Calculated properties

1. TiTaO₄ (Cmmm, no. 65): PBEsol longest O bond length in the first coordination shell 2.021 Å
2. PZT 60/40 (R3m, no. 160), +2.4% biaxial strain in the (0001) plane: PBE strain perpendicular to the (0001) plane -1.458 %
3. ScGe₂SbTe₅ (P3m1, no. 156), +0.5% uniaxial strain along [1-100]: rev-vdW-DF2 average Poisson strain -0.140 %
4. ordered W₀.₃₇₅Mo₀.₆₂₅N (P3̄m1, no. 164): r2SCAN average DOS within approximately ±0.4 eV of the Fermi level 0.355 states/eV per atom
5. InGaAl₂O₆ (Cm, no. 8), +1% biaxial strain in the (001) plane: PBE unit-cell parameter a 12.62 Å, cell parameter along the b axis 3.115 Å, c 5.931 Å, density 4.910 g/cm^3, nearest-neighbor distance averaged over all atoms 1.875 Å, minimum first-shell coordination distance d_min of Ga 1.936 Å
6. SnGeSi (P3m1, no. 156): SCAN volume per atom 26 Å³/atom
7. Sn₂SiGeSe₈, nanosheet, +4.8% biaxial strain in its plane: r²SCAN+rVV10 IP 6.5 eV
8. Ge₂SiC (Cm, no. 8): MACE-MPA-0 (machine-learned potential) heat of formation 0.3 eV per atom
9. Ni₂AuIn₃ (Cmmm, no. 65): LDA heat of formation -0.2 eV per atom
10. Mg₈S₃Se₃Te₂ (P3m1, no. 156): LDA reciprocal of the direction-averaged inverse hole effective mass 0.480 mₑ
11. NiFe (Pm3̄m, no. 221): r2SCAN magnetization M 1.9 μB per atom; vs lab value: NiFe (alloy, Fm-3m): saturation moment per atom 1.64 μB (magnetic induction)
12. ordered Mg₀.₅Zn₀.₅O (P4/mmm, no. 123), -0.75% biaxial strain in the (001) plane: PBEsol unit-cell parameter a 2.981 Å, c 4.267 Å, density 5.328 g/cm^3, nearest-neighbor distance averaged over all atoms 2.108 Å, minimum first-shell coordination distance d_min of Zn 2.108 Å, longest Zn bond length in the first coordination shell 2.133 Å
13. SrMn₂O₃ (Cmmm, no. 65): PBEsol magnetization M 1.1 μB per atom
14. RuBC (P6̄m2, no. 187): PET-OMat-S (machine-learned potential) (remark: not the ground state) volume per atom 9 Å³/atom
15. ZnHfO₃ (R3c, no. 161), -2% biaxial strain in the (11-20) plane: PBE average electron effective mass 0.40 mₑ
16. CdIn₂SnO₆ (P6̄m2, no. 187): SCAN (remark: doubtful: it includes the strain energy of another functional's geometry) heat of formation -1.5 eV per atom
17. K2TaNbO6 (P4/mmm), +3.6% shear strain between [001] and [100]: LDA (remark: doubtful) reciprocal of the direction-averaged inverse hole effective mass 1.413 mₑ
18. 4H-carborundum, at 9 GPa: PBEsol ε(0) 10; vs lab value: SiC (4H, P63mc) at ambient pressure: static permittivity 9.8 (300 K)
19. Sr2ZrTiO6 (P4/mcc), +2% biaxial strain in the (001) plane: optB88-vdW volume per atom 14 Å³/atom
20. vacancy-ordered double perovskite rubidium hexachlorohafnate: MACE-MPA-0 (machine-learned potential) volume per atom 32 Å³/atom
21. Cs₂Sn₂Cl₃Br₃ (P4mm, no. 99): PBE reciprocal of the direction-averaged inverse hole effective mass 0.148 mₑ
22. stannic sulfide, nanosheet, +3% biaxial strain in its plane: PET-OMat-S (machine-learned potential) ΔE vs. the undeformed cell 17.43 meV per atom, average in-plane stress σ2D (+ tensile, − compressive) 2.189 N/m
23. CdNiCr3O8 (R-3m): PBE+U magnetization M 0.6 μB per atom
24. ordered AlP₀.₂₅As₀.₇₅ (Pmm2, no. 25): SCAN average electron effective mass 0.31 mₑ
25. hafnium(IV) silicate (P6̄m2, no. 187), -1% biaxial strain in the (10-10) plane: r2SCAN ΔE vs. the undeformed cell 1.644 meV per atom, half-trace of the in-plane stress tensor (compression negative) -1.139 GPa
26. LaYAl₂O₆ (R32, no. 155): HSE06@PBE calculated VBM–CBM gap 6.7 eV
27. MgZnSe2 (P3m1), -0.8% biaxial strain in the (0001) plane: PBEsol+D3(BJ) ΔE vs. the undeformed cell 0.867 meV per atom, half-trace of the in-plane stress tensor (compression negative) -0.728 GPa
28. ZrPdSi₂ (Pmn2₁, no. 31): PBE heat of formation -0.6 eV per atom
29. orthorhombic perovskite scandium orthoaluminate, +2.4% biaxial strain in the (001) plane: PBE wavenumber of the lowest-lying optical phonon at the Brillouin zone centre (negative if imaginary) 139.1 1/cm, direction-averaged optical dielectric constant 4.472, long-wavelength index of refraction (isotropic average) 2.115
30. Hf₃Pb₃C₄Ge₂ (P3m1, no. 156): r²SCAN+rVV10 heat of formation 0.5 eV per atom
31. delta′-dititanium nitride, -2% biaxial strain in the (001) plane: PBEsol average DOS within approximately ±0.2 eV of the Fermi level 0.382 states/eV per atom, ΔE vs. the undeformed cell 16.35 meV per atom, half-trace of the in-plane stress tensor (compression negative) -10.97 GPa
32. PbSnTi2O6 (P4/mmm), on the lattice of PbSnZr2O6: PBE (remark: doubtful) average electron effective mass 0.76 mₑ